First-principles data

DFT (PBEsol) gives silver indium selenide (P3m1, No. 156) a volume of 27.6 Å³/atom. In the lab, AgInSe2 (I-42d) shows a volume of 27.27 Å³/atom (diffraction).
BEEF-vdW predicts that A15 V3Sn has a volume of 15.3 Å³/atom. Experiment gives it a volume of 15.35 Å³/atom (diffraction).
WC predicts that AgF2H (R-3m) has a volume of 13.9 Å³/atom.
DFT (PBEsol) gives Ti3Pt3Ge2Si (Imm2, No. 44) a volume of 17.0 Å³/atom.
DFT (PBEsol) gives SrWF6 (Fm-3m) (started as I4/m) a volume of 20.7 Å³/atom.
PET-OMat-S (machine-learned potential) gives TiMoNiGa5 (Pmm2, No. 25) a volume of 14.9 Å³/atom.
DFT (PBEsol) predicts that NbCo4Pt (F-43m) (+1.5% biaxial strain in the (001) plane) has a volume of 12.2 Å³/atom.
r2SCAN meta-GGA predicts that Nb3Si5C8 (P3m1) (at 6 GPa) has a volume of 11.5 Å³/atom.
r2SCAN meta-GGA gives hexaindium heptasulfide (P21/m, No. 11) (under uniaxial strain of -0.8% in the [010] direction) a volume of 23.4 Å³/atom. Experimentally, unstrained In6S7 (P21/m) has a volume of 22.86 Å³/atom (diffraction).
rSCAN gives silver selenide (Pn-3m, No. 224) a volume of 30.0 Å³/atom. In the lab, Ag2Se (P212121) shows a volume of 19.86 Å³/atom (290 K, diffraction).
DFT (PBEsol) gives TaVCo2 (P21/m, No. 11) (at a pressure of 8 GPa) a volume of 12.4 Å³/atom.
MACE-MPA-0 (machine-learned potential) gives Pt5PbP (P4/mmm) a volume of 16.7 Å³/atom.
DFT (PBEsol) predicts that Mo10B4AsP (I422, No. 97) (under uniaxial strain of +2% in the [100] direction) has a volume of 12.5 Å³/atom.
r2SCAN+D3(BJ)-ATM gives C7H5NO5 (P-1) a volume of 9.7 Å³/atom. In the lab, it shows a volume of 9.91 Å³/atom (120 K, diffraction).
BEEF-vdW gives TiTa2WS8 (P2/m, No. 10) a volume of 20.7 Å³/atom.
DFT (PBEsol) predicts that TaNb6Co6 (R-3m) (-0.75% biaxial strain in the (10-10) plane) has a volume of 13.7 Å³/atom.